Simulation summary

We ran PET-OMAD-S (machine-learned potential) on ScInAlN3 in Cm (under biaxial strain of -1.2% in the (001) plane) and found that its volume is 13.1 Å3/atom.
We ran DFT (PBE) on BaPbSr2Hf4O12 in I4/mmm (at 5 GPa) and found that its volume is 14.1 Å3/atom.
When HfZrO4 (HZO) in Pmmn is calculated with DFT (PBE), the volume is 11.4 Å3/atom.
We ran SevenNet-l3i5 (machine-learned potential) on CuPt-ordered InGaSb2 in R3m and found that its volume is 33.3 Å3/atom.
We ran SevenNet-l3i5 (machine-learned potential) on NaO in P42/mmc and found that its volume is 17.9 Å3/atom. As measured, NaO (P-62m) has a volume of 12.40 Å³/atom (diffraction).
When Si5C3 in P-43m (under biaxial strain of +3% in the (001) plane) is calculated with PBEsol+D3, the volume is 13.0 Å3/atom.
When Na2Mn2TeO6 in C2/m is calculated with PBE+U, the volume is 13.3 Å3/atom.
When Ti2NbVN4 in Pmmm (under biaxial strain of -1% in the (001) plane) is calculated with DFT (PBEsol), the volume is 9.3 Å3/atom.